Calculated properties

trigonal In₂GaAsSb₂ (P3m1, trigonal), +1.5% (0001) biaxial strain | SG4 (remark: without LO-TO splitting) | highest zone-center phonon 209 cm-1
tetragonal AlBN₂ (P4̄m2, tetragonal), uniaxially strained by -3% along [100] | r2SCAN meta-GGA | volume 8 Å³/atom
trigonal Ca₃Cu₂Zn₂P₄ (P3̄m1, trigonal), under uniaxial strain of -4.5% in the [0001] direction, other dimensions fixed | r2SCAN meta-GGA | mean distance to the nearest neighbour 2.514 Å | shortest distance from Zn to its first shell of neighbours 2.414 Å | longest distance from Zn to its first shell of neighbours 2.461 Å
NS (P21/c), at 6 GPa | r2SCAN meta-GGA (remark: doubtful: a label or description may not fit the structure that was computed) | computed smallest direct gap 2.238 eV
TiMo2Si6 (C222) | DFT (PBEsol) | computed band gap 0.0 eV
hexagonal MoSiB₄ (P6/mmm, hexagonal), keeping the MoAlB₄ lattice | OFR2 | density of states within about 0.2 eV of the Fermi level 0.480 states/eV per atom
orthorhombic TiCoCuAl (Pmmm, orthorhombic) | DFT (PBEsol) | volume 13 Å³/atom
tetragonal Zr₅Hg (P4/mmm, tetragonal) | r2SCAN meta-GGA | formation energy -0.1 eV/atom
tetragonal LiKSO₄ (I4̄, tetragonal), keeping the LiAgSO₄ lattice | r2SCAN meta-GGA | lowest optical phonon at the zone centre (negative if imaginary) -89.20 cm⁻¹ | mean electronic relative permittivity 2.142 | long-wavelength refractive index (mean over directions) 1.463 | birefringence (extraordinary less ordinary index) -0.002 [experiment: unstrained LiKSO4 (II, P63): refractive index = 1.4738 (at 546.1 nm, in the basal plane), size of the birefringence = 0.0006 (at 546.1 nm)]
tetragonal Ru₂PtAl₃ (P4/mmm, tetragonal) | r2SCAN meta-GGA | density 9.771 g/cm³ | mean distance to the nearest neighbour 2.566 Å | lattice constant a 3.019 Å | lattice constant c 8.914 Å | mean distance from the Pt site to its 14 nearest neighbours 2.815 Å
monoclinic AgPbBr₃ (Pm, monoclinic), +2.4% (001) biaxial strain | sX-LDA | computed smallest direct gap 3.385 eV
monoclinic chlorine (P2₁/c, monoclinic) | r²SCAN+D3(BJ) (remark: without LO-TO splitting) | highest zone-center phonon 494 cm-1 [experiment: Cl (Cmce): highest zone-centre phonon = 539 cm⁻¹ (Raman spectroscopy)]
orthorhombic MgAgPdAu (Pmmm, orthorhombic) | r2SCAN meta-GGA | electron-phonon coupling constant λ 0.121 | electrons' mean free path at 300 K 40.30 nm
monoclinic CuAg₂C₃N₃Se₃ (Cm, monoclinic) | SevenNet-0 (machine-learned potential) | highest zone-centre vibration of the computed cell 2164 cm⁻¹
K2HSBr (P21/m) | r2SCAN meta-GGA | volume 28 Å³/atom
monoclinic Ca₂Os₂Ge₂C (C2/m, monoclinic), shear strain of +3.6% between the [010] and [001] directions | HSE06 hybrid DFT (remark: without LO-TO splitting) | highest zone-center phonon 933 cm-1
orthorhombic indium monotelluride (Pnnm, orthorhombic) | HSEsol | computed band gap 0.0 eV [experiment: InTe (I4/mcm): band gap = 0.22 eV (polycrystal, optical absorption)]
trigonal BaSrAg₂P₂ (P3̄m1, trigonal) | DFT (PBEsol) | formation energy -0.8 eV/atom
tetragonal CaScP (P4/nmm, tetragonal) | OFR2 | formation energy -1.0 eV/atom
orthorhombic AgSn₂Te₃ (Immm, orthorhombic), uniaxially strained by +1% along [010] | HSE03 | density of states within about 0.2 eV of the Fermi level 0.357 states/eV per atom | energy relative to the unstrained cell 0.611 meV/atom | uniaxial stress, positive in tension 0.811 GPa
trigonal tellurium (P3₁21, trigonal), uniaxially strained by +1% along [0001] | r2SCAN meta-GGA | volume 36 Å³/atom [experiment: unstrained Te (P3121): volume = 33.99 Å³/atom (diffraction)]
tetragonal Sc₂CoIn (P4/mmm, tetragonal), -0.5% (100) biaxial strain | HISS | magnetic moment 0.3 μB/atom
tetragonal Ca₂YCu₃ (P4/mmm, tetragonal) | r2SCAN meta-GGA | formation energy -0.1 eV/atom
tetragonal HfSnO₄ (I4₁/amd, tetragonal) | WC (remark: doubtful: it includes the strain energy of another functional's geometry) | formation energy -2.4 eV/atom
CuAlCOCl4 (P-1) | r²SCAN-L (remark: doubtful: it includes the strain energy of another functional's geometry) | formation energy -1.2 eV/atom
Ta2NbTiN4 (Pmm2) | DFT (PBEsol) | elastic Debye temperature 668.3 K
hexagonal Y₃CdAl₃Ge₂ (P6̄2m, hexagonal) | r²SCAN+SOC | density of states within about 0.2 eV of the Fermi level 0.336 states/eV per atom
trigonal SrPbS₂O₈ (P3̄m1, trigonal), keeping the SrCaS₂O₈ lattice | HSE06 hybrid DFT | lowest optical phonon at the zone centre (negative if imaginary) -75.94 cm⁻¹
PbZnSe2 (I-42d) | WC | computed smallest direct gap 1.103 eV
orthorhombic strontium indate (Pnma, orthorhombic), (010) plane strained biaxially by -3%, remaining dimensions unchanged | r2SCAN meta-GGA | computed band gap 2.9 eV [experiment: unstrained SrIn2O4 (orthorhombic, Pnma): band gap = 3.67 eV (powder, diffuse reflectance)]
tetragonal PtZn₃ (I4/mmm, tetragonal) | r²SCAN+SOC | density of states within about 0.2 eV of the Fermi level 0.215 states/eV per atom | mean Fermi velocity 9.715 10⁵ m/s
cubic AgCs₂AlF₆ (Fm3̄m, cubic) | DFT (PBEsol) | formation energy -2.8 eV/atom